Simulation summary

crystal, space group, system, functional, remark, result, experimental value
NbW2MoS8, P-6m2, -, r2SCAN meta-GGA, doubtful: it includes the strain energy of another functional's geometry, formation energy from the elements -0.99 eV per atom, -
ThNi2Ge2, P4/nmm, -, DFT (PBEsol), -, DOS within ~0.2 eV of EF 0.480 states/eV per atom, -
Co-Au-Ag-Sn compound CoAu2AgSn4, P2/m, -, MACE-MPA-0 (machine-learned potential), -, bulk modulus 74 GPa, -
Na4CaCS, P-6m2, -, DFT (PBE), -, atomic volume 22.4 Å3/atom, -
cubic chromium nitride, -, -, DFT (PBEsol), not the ground state, bulk modulus 223 GPa, "bulk modulus 257 GPa (powder, 300 K, synchrotron X-ray diffraction in a large-volume press)"
WMoS4 (tungsten molybdenum sulfide), P-3m1, -, PBE+D3(BJ), -, atomic volume 17.3 Å3/atom, -
FeB-type titanium monosilicide, -, "ε_[100] = -3%, uniaxial", DFT-LDA, -, lattice constant a 6.215 angstrom; unit cell dimension b 3.639 angstrom; c-axis length 4.957 angstrom; theoretical density 4.500 g/cm³; nearest-neighbor distance averaged over all atoms 2.457 angstrom; shortest Ti–neighbor distance in the first coordination shell 2.527 angstrom, "TiSi (Pnma): a = 6.55, b = 3.64, c = 4.99 Å (published cell of synthetic TiSi, on the paper's own axes); unstrained TiSi (Pnma): density 4.21 g/cm³ (X-ray)"
zincblende aluminum phosphide, -, -, GW (G0W0@PBE), -, theoretical Eg^dir 4.111 eV, "smallest direct gap 3.62 eV (zincblende, 300 K, excitonic gap, photoluminescence)"
Cd2ZnS2Se, P3m1, -, DFT (PBE), -, theoretical Eg^dir 0.608 eV, -
GaAlAs2 (gallium aluminum arsenide), Cm, -, DFT (PBEsol), -, mh* (harmonic average over directions) 0.177 m₀, -
Pt-Cu compound PtCu3, Pm-3m, -, DFT (PBE), -, formation energy from the elements -0.14 eV per atom, "formation enthalpy -43.19 kJ/mol (powder, direct synthesis calorimetry)"
germanium selenide, -, "ultrathin sheet, +2.25% in-plane biaxial strain", DFT (PBE), -, energy relative to the unstrained structure 4.639 meV atom⁻¹; mean in-plane 2D stress (positive = tensile) 0.596 N/m, -
SnGeSe2, P2_1/m, "ordering with Pm symmetry, 0% of pairs unlike", DFT (PBE), doubtful: it includes the strain energy of another functional's geometry, energy per atom referenced to the Pmc21 atomic arrangement 4.987 meV atom⁻¹, -
WN, P63mc, -, SevenNet-l3i5 (machine-learned potential), -, atomic volume 10.3 Å3/atom, WN (P-6m2): volume 10.23 Å³/atom (diffraction)
Hf2ZrTi2N5 (hafnium zirconium titanium nitride), R3m, (0001)-plane biaxial strain: -1.5%, DFT-LDA, -, lattice constant a 3.045 angstrom; c-axis length 38.26 angstrom; theoretical density 9.953 g/cm³; nearest-neighbor distance averaged over all atoms 2.157 angstrom; shortest Hf–neighbor distance in the first coordination shell 2.187 angstrom; maximum distance from Hf to its first-shell neighbors 2.212 angstrom, -
CrTi2HfN4 (chromium titanium hafnium nitride), Pmmm, (001)-plane biaxial strain: +2%, rVV10, -, DOS within ~0.2 eV of EF 0.421 states/eV per atom; spin polarization near the Fermi level -7.06 %; maximum local spin moment 2.081 μB, -
Y5Si3Ge, P6_3/mcm, -, DFT (PBE), -, G_VRH 40.13 GPa; Young's modulus (Voigt–Reuss–Hill average) 101.4 GPa; elastic stiffness coefficient c11 135.9 GPa; elastic stiffness coefficient c12 65.31 GPa; elastic stiffness coefficient c13 37.95 GPa; elastic stiffness coefficient c33 103.8 GPa, -
LaAu, Pm-3m, -, PET-OMAD-S (machine-learned potential), -, G_VRH 11.57 GPa; Young's modulus (Voigt–Reuss–Hill average) 32.98 GPa; elastic stiffness coefficient c11 87.27 GPa; elastic stiffness coefficient c12 67.33 GPa; elastic stiffness coefficient c44 12.77 GPa; Poisson's ratio (Voigt–Reuss–Hill average) 0.426, -
ZrTaCN, P4/mmm, -, MACE-MPA-0 (machine-learned potential), -, G_VRH 170.7 GPa; Young's modulus (Voigt–Reuss–Hill average) 435.1 GPa; elastic stiffness coefficient c11 535.5 GPa; elastic stiffness coefficient c12 259.8 GPa; elastic stiffness coefficient c13 173.1 GPa; elastic stiffness coefficient c33 605.6 GPa, -
Mn-Fe-Co-Ni compound MnFe2Co2Ni7, P-4m2, -, DFT-LDA, -, net spin moment 1.25 μ_B/atom, -
Dy3Ni7Ge4 (dysprosium nickel germanide), Pnnm, -, DFT (PBE), -, atomic volume 15.5 Å3/atom, -
LiPTe2, R3m, -, DFT (PBE), -, formation energy from the elements -0.21 eV per atom, -
In3Sn, Cmmm, -, DFT (PBE), -, maximum distance from In to its first-shell neighbors 3.607 angstrom, -
Cs3RbClI3, R-3m, -, DFT (PBEsol), -, bulk modulus 14 GPa, -